DFT results

## LaIn6 (P4/nbm), +3% uniaxial strain along [100], other dimensions held
WC results
density of states within about 0.4 eV of the Fermi level: 0.291 states/eV per atom

## ScMo2Cr (P2/m)
DFT-PBEsol results
shortest distance from Cr to its first shell of neighbours: 2.620 Å
longest distance from Cr to its first shell of neighbours: 2.748 Å

## LuSc2F9 (Cmmm)
DFT-PBEsol results
remark: doubtful
hole mass (harmonic mean over directions): 2.515 m_e

## LiAgCl2 (P3m1)
DFT-PBE results
density: 3.175 g/cm³
mean distance to the nearest neighbour: 2.442 Å
lattice constant a: 4.076 Å
lattice constant c: 6.750 Å
mean distance from the Ag site to its 4 nearest neighbours: 2.598 Å

## TiCu (P4/nmm), -4.5% biaxial strain in the (001) plane, other dimensions held
EAM (force field) results
remark: without LO-TO splitting
highest zone-center phonon: 316 cm-1

## Ca4Mg7Zn (Amm2), +2% biaxial strain in the (001) plane, other dimensions held
DFT (LDA) results
remark: doubtful
energy relative to the unstrained cell: 5.842 meV/atom

## cubic perovskite cesium germanium triiodide
r2SCAN+rVV10 results
remark: doubtful: it includes the strain energy of another functional's geometry
energy relative to the P4/mbm structure: 10.08 meV/atom

## zinc-blende aluminium phosphide (F-43m), -1.5% uniaxial strain along [001]
LAK results
energy relative to the unstrained cell: 1.485 meV/atom
uniaxial stress, positive in tension: -1.498 GPa

## dolomite-type BaB2TiO6 (R-3)
DFT-PBEsol results
volume: 12.0 Å³/atom
measured: volume 11.92 Å³/atom (diffraction)

## Pd6GeSi2 (P-62m)
DFT (r2SCAN) results
volume: 14.5 Å³/atom

## WMo3S8 (Imm2), +1% biaxial strain in the (010) plane
vdW-DF-C09 results
hole mass (harmonic mean over directions): 0.632 m_e

## CdZnS2 (P-4m2), -4.5% uniaxial strain along [100]
GW (G0W0 from PBE) results
theoretical band gap: 2.04 eV

## Cs2LiBiCl6 (Fm-3m)
CHGNet 0.3.0 (machine-learned potential) results
volume: 31.1 Å³/atom

## HfNb2TiO8 (Cmm2), +3% uniaxial strain along [001]
DFT-PBE results
remark: doubtful
density of states within about 0.4 eV of the Fermi level: 0.577 states/eV per atom

## ZnSc2O4 (Fd-3m), +2% biaxial strain in the (001) plane
r2SCAN+D3(BJ) results
energy relative to the unstrained cell: 7.075 meV/atom
mean in-plane stress, positive in tension: 4.747 GPa

## silicon dioxide (P6522), +1.5% uniaxial strain along [0001], other dimensions held
DFT-PBEsol results
theoretical band gap: 5.66 eV
measured: unstrained SiO2 (phase not stated): band gap 9.0 eV (300 K)

## Co4GeSi3 (R3)
DFT (r2SCAN) results
volume: 10.9 Å³/atom

## TaSi3C4 (P3m1)
DFT (LDA) results
remark: doubtful: it includes the strain energy of another functional's geometry
formation energy: -0.11 eV/atom

## molybdenum ditelluride, atomically thin sheet
PBE0@PBE results
theoretical smallest direct gap: 2.314 eV

## Co3GeSnS2 (R-3m)
DFT (LDA) results
remark: doubtful: the smearing may have much effect on the result
largest spin moment on one atom: 0.000 μB

## WCrCN (I-4m2), at 2 GPa
DFT-PBEsol results
density of states within about 0.2 eV of the Fermi level: 0.643 states/eV per atom
spin polarisation near the Fermi level: 20.92 %
largest spin moment on one atom: 1.741 μB

## KLaHf2O6 (Amm2)
DFT (r2SCAN) results
formation energy: -3.54 eV/atom

## RbCuMnS2 (I-4m2), -3% biaxial strain in the (001) plane
DFT-PBE results
largest spin moment on one atom: 4.083 μB
energy relative to the unstrained cell: 11.43 meV/atom
mean in-plane stress, positive in tension: -2.785 GPa

## NdFeO3 (Pm-3m), at 10 GPa
LAK results
remark: not the ground state
density of states within about 0.2 eV of the Fermi level: 1.302 states/eV per atom
spin polarisation near the Fermi level: 74.09 %
largest spin moment on one atom: 3.340 μB
measured: NdFeO3 (orthorhombic perovskite, Pnma) at ambient pressure: ordered moment 4.57 μB (powder, for Fe, neutron diffraction)